First-principles data

Calculations on Hg₂Br₃I in Cm, monoclinic (at 0.5 GPa) with HSE06+D3 yield a longest center-to-vertex distance in the Hg coordination polyhedron of 2.634 Å and a change in cell volume of -6.909 %.

With HSE06, we obtain for BaSrO4 in Cmmm (+0.5% biaxial strain in the (100) plane) a calculated direct gap E_g,dir of 4.231 eV.

Calculations on Al₂In₂PAs₃ in C2/m, monoclinic (ε_biax = +2.4% in the (001) plane) with r2SCAN (remark: without LO-TO splitting) yield a maximum zone-center phonon frequency (no LO-TO splitting) of 235 cm⁻¹.

Calculations on Si₅Ge in P2₁, monoclinic with PBEsol yield a calculated energy gap of 0.86 eV.

Calculations on CaAg₂SiS₄ in I222, orthorhombic with r²SCAN+D3(BJ) yield a V/N of 20.7 Å³ per atom.

Calculations on B₂NP in Pmn2₁, orthorhombic with GFN1-xTB (tight binding) yield a hole effective mass (harmonic mean over directions) of 0.407 m_0, a G_H of 187.8 GPa, a polycrystalline Young's modulus (Hill) of 442.8 GPa, a Hill-averaged Poisson ratio of 0.179 and a calculated Vickers hardness (empirical relation) of 28.36 GPa.

With r2SCAN, we obtain for Mg4RhAg in P4/mmm (at 1.5 GPa) a cell length a of 3.247 Å, a c-axis lattice parameter of 10.00 Å, a density of 4.849 g cm⁻³, a mean nearest-neighbour distance of 2.747 Å, a shortest bond length from Rh to its first coordination sphere of 2.681 Å and a longest center-to-vertex distance in the Rh coordination polyhedron of 2.681 Å.

With r²SCAN+rVV10, we obtain for Ca₂Ge₄AsP₃ in Pm, monoclinic (+2.25% [010]/[001] shear strain) a DOS within ~0.2 eV of E_F of 0.060 states/eV per atom, a strain energy of 2.263 meV per atom and a τ_shear of 1.542 GPa.

Calculations on K₂HgSiSe₄ in I4̄2m, tetragonal (+1.2% [001] uniaxial strain) with HSE06 yield a calculated energy gap of 2.63 eV.

Calculations on Co₄Pd in Immm, orthorhombic with r2SCAN yield a net magnetization of 1.58 μB per atom.

With mBEEF, we obtain for A15 Mo3Al in Pm-3n a DOS within ~0.4 eV of E_F of 0.418 states/eV per atom.

Calculations on K4NiSb2S8 in P-1 (on the lattice of K4NiP2S8) with HSE06 yield a lowest zone-center optical phonon frequency (negative if imaginary) of 43.03 cm⁻¹.

With optB88-vdW, we obtain for MgSb₂O₆ in C2/m, monoclinic a hole effective mass (harmonic mean over directions) of 3.320 m_0.

With optB86b-vdW, we obtain for Sr₂CaAu₃Si₆ in C2/m, monoclinic (remark: doubtful: it includes the strain energy of another functional's geometry) a formation enthalpy of -0.34 eV per atom.

With r2SCAN, we obtain for MgCd5Te6 in C222 (+3% shear strain between [010] and [001]) a lowest zone-center optical phonon frequency (negative if imaginary) of 35.52 cm⁻¹.

Calculations on K4InI3Br2 in C2/m with r2SCAN (remark: without LO-TO splitting) yield a maximum zone-center phonon frequency (no LO-TO splitting) of 127 cm⁻¹.

Calculations on Sc₃Cu₂Al in P4/mmm, tetragonal with rSCAN yield a DOS within ~0.2 eV of E_F of 0.602 states/eV per atom.

With PBEsol, we obtain for AgInTe2 in I-42d a V/N of 33.0 Å³ per atom. Measurements on AgInTe2 (I-42d) find a volume of 33.02 Å³/atom (diffraction).

With r2SCAN, we obtain for Ga2Al3P4As in Imm2 a formation enthalpy of -0.63 eV per atom.

Calculations on Au₁₀ZnAg in C2/m, monoclinic with PET-MAD-S 1.6 (machine-learned potential) yield a B_0 of 113 GPa.

With MACE-MPA-0 (machine-learned potential), we obtain for CdHg₂ZnTeS₃ in Amm2, orthorhombic a V/N of 27.5 Å³ per atom.

Calculations on BaSrCa₂S₄ in Cmmm, orthorhombic with PBEsol yield an average high-frequency dielectric constant of 5.100 and a directionally averaged long-wavelength refractive index of 2.258.

Calculations on ZrNi₂Si₂ in I4/mmm, tetragonal (ε_biax = -1.2% in the (001) plane) with LDA yield a DOS within ~0.2 eV of E_F of 0.607 states/eV per atom, a strain energy of 3.057 meV per atom and an avg. in-plane stress (+ = tension) of -3.101 GPa.

With PBEsol, we obtain for KAsF₄ in C2, monoclinic (ε_biax = +1.5% in the (001) plane) a strain energy of 0.644 meV per atom and an avg. in-plane stress (+ = tension) of 0.382 GPa.

Calculations on MoPt5 in Cmmm with SevenNet-0 (machine-learned potential) yield a formation enthalpy of -0.25 eV per atom.

Calculations on Hg₅Se₂Te₃ in R3m, rhombohedral with r2SCAN (remark: without LO-TO splitting) yield a maximum zone-center phonon frequency (no LO-TO splitting) of 166 cm⁻¹.

With r2SCAN, we obtain for HfZr₂TiN₄ in Cmmm, orthorhombic a density of 8.470 g cm⁻³ and a mean nearest-neighbour distance of 2.245 Å.

Calculations on Zr2In2N in R-3m with PET-MAD-S 1.6 (machine-learned potential) yield an elastic constant C44 of 37.24 GPa, a Hill-averaged Poisson ratio of 0.275, a longitudinal wave velocity of the polycrystalline aggregate of 4.617 km/s, an aggregate shear-wave velocity V_S of 2.572 km/s and a Debye characteristic temperature from elastic data of 318.3 K.

Calculations on Na3Li5S4 in Pm with PBEsol yield a calculated energy gap of 2.77 eV.

With r²SCANh, we obtain for Cd₆STe₅ in C222, orthorhombic a calculated energy gap of 1.57 eV.

Calculations on Ta4Cu2Ni in Cmmm with PBEsol yield a V/N of 14.7 Å³ per atom.

Calculations on 27R-SiC in R3m, rhombohedral (+3% axial strain along [11̄00] at fixed cross-section) with MACE-MPA-0 (machine-learned potential) (remark: without LO-TO splitting) yield a maximum zone-center phonon frequency (no LO-TO splitting) of 854 cm⁻¹. When unstrained SiC (3C (zinc blende), F-43m) is measured, the highest zone-centre phonon is 797.5 cm⁻¹ (292 K, FTIR reflectance).